Simulation summary

Within DFT (PBEsol), In2PSb in No. 115 is found to have a formation enthalpy of -0.09 eV per atom.

HgZnSSe in No. 156 was studied in DFT (PBEsol) (remark: doubtful: the gap is so narrow that the bands may be inverted), where its average electron effective mass equals 0.03 m_e.

A free-standing 2D crystal of WSTe was studied in HSE06@PBE (remark: doubtful), where its valence band maximum below the vacuum level equals 4.57 eV.

CuNbO3 in R-3c was studied in PBEsol+U, where its computed bandgap equals 0.95 eV. Experimentally, CuNbO3 (C2/m) has an optical gap of 2.0 eV (at an unstated temperature).

Within DFT (PBE), SiGeC6 in P-4m2 (2 + 2 superlattice) is found to have a formation enthalpy of 0.62 eV per atom.

Within SevenNet-l3i5 (machine-learned potential), Co4NiPtCu2 in No. 10 (periodic 1/1 multilayer) is found to have a formation enthalpy of 0.03 eV per atom.

anti-Ruddlesden–Popper Ca4As2O in I4/mmm was studied in PW91, where its computed bandgap equals 1.25 eV.

A free-standing 2D crystal of InS (double layer, interlayer rotation 180°, S–S eclipsed across the interface) was studied in DFT-LDA, where its valence band maximum below the vacuum level equals 6.38 eV.